Relaxed structures from a DFT study of interstitial C in As2Te3 (C2/m)

They can include metastable forms and reference structures, such as a clean host or a free molecule. Learned potentials proposed many of the starting structures, and made any amorphous part.

A periodic cell (20 As and 30 Te atoms), relaxed in DD-RSH-CAM:
50
Lattice="-0.8559 0 9.9521 7.3066 -10.0542 0.0239 7.3066 10.0542 0.0239" pbc="T T T"
Te 5.404 -6.017 0.31
Te 5.369 -1.988 0.289
Te 12.697 0.004 0.345
Te 5.358 2.029 0.288
Te 5.36 6.036 0.297
As 10.161 -3.976 1.419
As 2.851 -2.012 1.372
As 10.165 0.029 1.407
As 2.849 2.035 1.392
As 10.206 4.024 1.414
Te 7.57 -4.018 2.842
Te 7.558 0.019 2.796
Te 7.575 4.041 2.798
Te 7.591 8.046 2.837
Te 7.579 -8.029 2.854
Te 3.773 -4.029 3.355
Te 11.042 -1.988 3.368
Te 3.769 0 3.357
Te 11.04 2.011 3.376
Te 3.773 4.043 3.352
As 8.648 -6.025 4.325
As 8.598 -1.996 4.287
As 1.324 0.018 4.287
As 8.586 2.034 4.271
As 8.636 6.031 4.291
As 5.021 2.029 5.626
As 5.136 -6.011 5.676
As 5.078 -1.986 5.654
As 12.481 0.008 5.739
As 5.088 6.042 5.671
Te 9.949 -3.996 6.617
Te 2.645 -2.02 6.604
Te 10.028 0.018 6.619
Te 2.596 2.023 6.588
Te 10 4.019 6.622
Te 6.158 -3.993 7.138
Te 6.109 0.036 7.108
Te 6.111 4.014 7.117
Te 6.192 -8.018 7.175
Te 6.164 8.026 7.178
As 3.556 -3.999 8.532
As 10.861 -1.975 8.576
As 3.55 0.014 8.563
As 10.9 2.026 8.59
As 3.531 4.041 8.552
Te 8.369 2.034 9.646
Te 8.329 -6.02 9.68
Te 8.345 -1.995 9.657
Te 1.034 0.004 9.659
Te 8.356 6.027 9.657
